Hf2TiCN (R3m) | r²SCAN | formation energy: -1.26 eV/atom
tetragonal Ag1 Cd2 In1 Se4 (I-42m) | PBEsol | lowest optical phonon at the zone centre (negative if imaginary): 33.63 cm⁻¹ | mean lattice thermal conductivity at 300 K: 2.832 W/(m K) | lattice thermal conductivity across the c axis at 300 K: 2.768 W/(m K) | lattice thermal conductivity along the c axis at 300 K: 2.960 W/(m K) | mean lattice thermal conductivity at 300 K with a single isotope of each element: 2.851 W/(m K)
trigonal C1 Ge3 Pb3 Sn1 (P3m1) | r²SCAN | volume: 27.5 Å³/atom
tetragonal Ag2 O4 P1 Tl1 (I-42m) | mBJ | electron effective mass: 0.60 m_e
tetragonal Ag1 Zn2 Zr3 (P4/mmm), (001) in-plane biaxial strain of +0.8% | r²SCAN | strain normal to the (001) plane: -1.203 %
monoclinic Mg1 Mn3 O1 Te3 (C2) | HSE06 (remark: doubtful: the gap is so narrow that the bands may be crossed or inverted) | calculated band gap: 0.13 eV
AlP (P42/mnm), on the lattice of AlAs | evGW@r2SCAN | calculated smallest direct gap: 3.043 eV [measured: unstrained AlP (F-43m): smallest direct gap = 3.62 eV]
trigonal Al2 Cu1 Ni2 (P3m1) | HSE12s | calculated band gap: 0.00 eV
Y2Cu2Zn (Immm) | TPSS | density of states within about 0.2 eV of the Fermi level: 0.842 states/eV per atom
La2AgCd3 (P-6m2), on the lattice of La2AgIn3 | PBEsol | density of states within about 0.2 eV of the Fermi level: 1.063 states/eV per atom | Drude plasma energy (mean over directions): 3.355 eV | Drude plasma energy (in the basal plane): 3.241 eV | resistivity times mean free path, ρλ (mean over directions): 15.90 10⁻¹⁶ Ω m² | resistivity times mean free path, ρλ (in the basal plane): 17.47 10⁻¹⁶ Ω m²
Zr2Nb2CoIrSi4 (C222) | r²SCAN | density: 7.455 g/cm³ | mean distance to the nearest neighbour: 2.501 Å | lattice constant a: 5.496 Å | lattice constant b: 10.82 Å | lattice constant c: 5.479 Å | mean distance from the Nb site to its 8 nearest neighbours: 2.618 Å
orthorhombic Al1 In1 Mn4 (Cmmm) | r²SCAN (remark: without LO-TO splitting) | highest zone-center phonon: 349 cm-1
rhombohedral Ba1 F3 Fr1 (R3c) | r²SCAN (remark: without LO-TO splitting) | highest zone-center phonon: 383 cm-1
beta-Si3N4 | LDA | mean electronic relative permittivity: 4.262 | long-wavelength refractive index (mean over directions): 2.064 | birefringence (extraordinary less ordinary index): 0.020 [measured: electronic permittivity = 4, refractive index = 2.11 (β, at 589 nm, greatest principal value, depends strongly on additives or impurities)]
monoclinic Bi1 O11 Sb1 Ti4 (Cm) | MACE-MPA-0 (machine-learned potential) | volume: 12.7 Å³/atom
tetragonal Al2 Mo1 Pt1 (P4/mmm), (001) in-plane biaxial strain of -3% | rev-vdW-DF2 (remark: without LO-TO splitting) | highest zone-center phonon: 357 cm-1
C4F12P2 (P-1), at 0.5 GPa | rVV10 | lowest optical phonon at the zone centre (negative if imaginary): 29.45 cm⁻¹
hexagonal C2 Cd1 Si1 Zr4 (P-6m2), at the lattice parameters of Zr4InSiC2 | r²SCAN | density of states within about 0.2 eV of the Fermi level: 0.442 states/eV per atom
Hf2TiSe6 (C2/m) | rVV10 | bulk modulus: 34 GPa
tetragonal Nb1 Rh2 Ti5 (P-4m2) | PBEsol+DMFT | largest lasting moment of a d shell in the paramagnet: 0.213 μB | largest instantaneous moment of a d shell: 1.753 μB | mass enhancement of the quasiparticles: 1.195
InBiTe2 (R-3m) | HSE12 | volume: 33.7 Å³/atom
hexagonal Ca2 Ga1 Si1 Zn2 (P-6m2) | SG4 | volume: 20.4 Å³/atom
rhombohedral Li1 S2 Sm1 (R-3m), [0001]–[11-20] shear strain: +2.25% | r²SCAN | magnetic moment: 1.25 μB/atom
rhombohedral Ba1 O6 Pb2 Ru1 (R-3), at the lattice parameters of CaRuPb2O6 | HSE06 | calculated band gap: 0.00 eV